First-principles data

In experiments on NaNCO (R3m) at ambient pressure, the volume is 13.93 Å³/atom (diffraction). r2SCAN+rVV10 gives NaNCO (R3m) (P = 10 GPa) a cell volume per atom of 11.0 Å³/atom.
LDA gives Hg2Al (Cmmm) a cell volume per atom of 20.5 Å³/atom.
r2SCAN+D3(BJ) predicts that Ba2AlO3Cl (P4/nmm) has a cell volume per atom of 17.0 Å³/atom.
optB88-vdW gives Ru2Ag (R32) a cell volume per atom of 15.0 Å³/atom.
LDA gives Na2CdCl4 (Cmmm) a cell volume per atom of 22.4 Å³/atom.
PBEsol gives NaLaScNbO6 (R3) a cell volume per atom of 13.4 Å³/atom.
PBEsol gives Co6Zn3Sn2Pb (Immm) a cell volume per atom of 13.2 Å³/atom.
PBEsol predicts that IrCu5 (R32) has a cell volume per atom of 11.9 Å³/atom.
r2SCAN gives ScZrIr2 (C2/m) a cell volume per atom of 17.2 Å³/atom.
HSEsol gives PbGeSe2 (P4/nmm) a cell volume per atom of 25.3 Å³/atom.
LDA predicts that TiZr2S3Se3 (P3m1) has a cell volume per atom of 20.9 Å³/atom.
LDA predicts that CdSnZn2Te4 (I-4) (-1.5% strain applied along the [001] axis) has a cell volume per atom of 31.6 Å³/atom.
HISS predicts that CdZn2SeTe2 (P2) has a cell volume per atom of 25.6 Å³/atom.
PBEsol gives MgGdPtGe2 (I-4m2) a cell volume per atom of 18.5 Å³/atom.
MS0 predicts that Ga4SnSb2Te (I-42m) (P = 8 GPa) has a cell volume per atom of 25.8 Å³/atom.
PET-MAD-S 1.6 (machine-learned potential) predicts that Ca3Hf2ZrN6 (C2/m) has a cell volume per atom of 13.0 Å³/atom.
PET-OMAD-S (machine-learned potential) predicts that Cu2Ga (P-3m1) has a cell volume per atom of 12.4 Å³/atom.
PBEsol gives K2HSBr (P21/m) a cell volume per atom of 27.5 Å³/atom.
PBEsol predicts that In3AlSb4 (Pmm2) has a cell volume per atom of 33.1 Å³/atom.
HSE06 gives RuRh2Pt (I-4m2) (+0.5% strain applied along the [001] axis) a cell volume per atom of 13.8 Å³/atom.
In the lab, CaTa2O6 (Pnma) shows a volume of 12.41 Å³/atom (diffraction). mBEEF gives CaTa2O6 (P4/mmm) a cell volume per atom of 13.4 Å³/atom.
WC predicts that HfSiC2 (P63mc) has a cell volume per atom of 13.1 Å³/atom.
In experiments on unstrained AlSb (F-43m), the volume is 28.86 Å³/atom (diffraction). PET-OMAD-S (machine-learned potential) predicts that aluminum antimonide (AlSb) (under biaxial strain of +0.75% in the (110) plane) has a cell volume per atom of 29.5 Å³/atom.
As measured, unstrained Ta2Se (P4/nmm) has a volume of 18.67 Å³/atom (diffraction). HSE06+D3(BJ) gives Ta2Se (P4/nmm) (+1.6% strain applied along the [100] axis) a cell volume per atom of 17.3 Å³/atom.
PBEsol predicts that Ba2ZnSi (R3m) has a cell volume per atom of 35.2 Å³/atom.
PET-OMAD-S+D3(BJ) (machine-learned potential) gives HfSe2BrCl (P1) a cell volume per atom of 24.0 Å³/atom.
PBEsol predicts that Ga3Al5N8 (P3m1) has a cell volume per atom of 10.8 Å³/atom.
SG4 gives ScNiGe (P63mc) a cell volume per atom of 15.2 Å³/atom.
rVV10 gives ZnPSe2S (P-1) a cell volume per atom of 22.6 Å³/atom.
HSE06 predicts that Ni2Al3 (I4/mmm) has a cell volume per atom of 12.5 Å³/atom.
MACE-MPA-0 (machine-learned potential) gives Ti2CGe MAX phase (P63/mmc) (+0.5% biaxial strain in the (10-10) plane) a cell volume per atom of 13.5 Å³/atom.
Experimentally, ZrPd3 (P63/mmc) has a volume of 15.74 Å³/atom (diffraction). AM05 gives ZrPd3 (I4/mmm) a cell volume per atom of 15.7 Å³/atom.